Calculated properties

When CuF2 (P21/c) is measured, the volume is 11.57 Å³/atom (diffraction). MS2 predicts that monoclinic CuF2 in P21/c has a volume of 12 Å³/atom.
In the lab, Gd (P63/mmc) shows a volume of 33.10 Å³/atom (diffraction). optB86b-vdW predicts that hcp Gd in P63/mmc has a volume of 31 Å³/atom.
optB86b-vdW gives WB4 in P63/mmc a volume of 8 Å³/atom.
As measured, La2Zr2O7 (Fd-3m) has a volume of 14.26 Å³/atom (diffraction). RPBE predicts that pyrochlore La2Zr2O7 has a volume of 15 Å³/atom.
Experimentally, SrC2 (I4/mmm) has a volume of 19.09 Å³/atom (diffraction). optB86b-vdW predicts that tetragonal SrC2 has a volume of 19 Å³/atom.
Experimentally, Cu3NbS4 (P-43m) has a volume of 20.80 Å³/atom (294 K, diffraction). LAK predicts that sulvanite Cu3NbS4 in P-43m has a volume of 22 Å³/atom.
As measured, SnSe (Fm-3m) has a volume of 27.27 Å³/atom (diffraction). HSEsol gives α-SnSe in Pnma a volume of 26 Å³/atom.
Experimentally, Ag2GeS3 (Cmc21) has a volume of 22.06 Å³/atom (diffraction). optB86b-vdW gives Ag2GeS3 in Cmc21 a volume of 22 Å³/atom.